DFT results

PtIrMo4Nb2 (Pmmm, orthorhombic) by PET-OMat-S (machine-learned potential) => Voigt–Reuss–Hill shear modulus 77.63 GPa, polycrystalline Young's modulus (Hill) 210.0 GPa, ν_VRH 0.353, polycrystalline longitudinal sound velocity 5.274 km/s, S-wave velocity of the polycrystalline material 2.515 km/s, θ_D^el 333.0 K
Sn3La6O2 (I4/mmm, tetragonal) by DFT (PBEsol) => lowest ω_opt(Γ) (< 0 if imaginary) 39.91 cm-1
W2Mo3 (R-3m) by DFT (PBEsol) => electronic density of states near the Fermi level (within about 0.2 eV) 0.529 states/eV per atom
ZnCuSr2N (P4/mmm, tetragonal) by r2SCAN meta-GGA => mean atomic volume 21.7 Å³ per atom
Pt4I3Br5 (P1, triclinic) by r2SCAN meta-GGA => mean atomic volume 31.4 Å³ per atom
LaBa3O4 (C2/m, monoclinic) by HSE06 hybrid DFT => formation energy -2.65 eV atom⁻¹
Ta4GeSn3 (Cm) by DFT (PBEsol) (remark: without LO-TO splitting) => maximum zone-center phonon frequency (no LO-TO splitting) 207 cm-1
V2TiTa3C6 (P3m1, trigonal) by HSE06 hybrid DFT => mean atomic volume 10.1 Å³ per atom
CaMgTl2 (Fm-3m) by MS2 (remark: doubtful: it includes the strain energy of another functional's geometry) => formation energy -0.35 eV atom⁻¹
WRuTiN3 (P-6, hexagonal) by MS-B86bl => electronic density of states near the Fermi level (within about 0.2 eV) 0.453 states/eV per atom
Zn2CdMg (I-4m2, tetragonal) by SOGGA11 => mean atomic volume 19.5 Å³ per atom
SrBaO4 (Cmmm, orthorhombic), (100) biaxial strain, ε = +0.5% by DFT-LDA => lowest ω_opt(Γ) (< 0 if imaginary) -113.4 cm-1, mean electronic dielectric constant ε_∞ 3.563, directionally averaged long-wavelength refractive index 1.888
InAl4SbAs4 (R3m), -0.5% biaxial strain in the (11-20) plane by r2SCAN meta-GGA (remark: without LO-TO splitting) => maximum zone-center phonon frequency (no LO-TO splitting) 383 cm-1
LuYTa2O8 (P2), on the lattice of LaYTa2O8 by DD-RSH-CAM+SOC => computed energy band gap 7.16 eV
ZrY2P3 (I4/mmm, tetragonal), (001) biaxial strain, ε = -0.5% by HSE06 hybrid DFT (remark: without LO-TO splitting) => maximum zone-center phonon frequency (no LO-TO splitting) 338 cm-1
In6As5N (P31m, trigonal), (10-10) biaxial strain, ε = +1% by CHGNet 0.3.0+D3(BJ) (machine-learned potential) (remark: without LO-TO splitting) => maximum zone-center phonon frequency (no LO-TO splitting) 347 cm-1
CdCs2GeCl6 (Fm-3m, cubic) by r2SCAN meta-GGA => lowest ω_opt(Γ) (< 0 if imaginary) 44.20 cm-1
InNa3P2 (Ibam, orthorhombic) by HSE06 hybrid DFT => computed smallest valence-to-conduction band gap at the same k-point 1.523 eV [experimental value: InNa3P2 (P21/c): band gap 1.37 eV (powder, UV-Vis reflectance)]
CoYH6 (R-3m, rhombohedral) by GAM => electron effective mass m* 0.66 m0
IrNiSi2 (Pmc21) by DFT (PBEsol) => θ_D^el 401.6 K
BiSn2Ca (P4/mmm, tetragonal) by PBEsol+D3(BJ) (remark: doubtful: it includes the strain energy of another functional's geometry) => formation energy -0.51 eV atom⁻¹
CoAuNa2O4 (Cm, monoclinic), (100) biaxial strain, ε = -0.75% by r2SCAN+rVV10 => computed energy band gap 1.51 eV
CsRhTe2 (R-3m) by r2SCAN meta-GGA => mean atomic volume 31.1 Å³ per atom
MgCs2H4 (I4/mmm, tetragonal) by r2SCAN meta-GGA => computed energy band gap 3.53 eV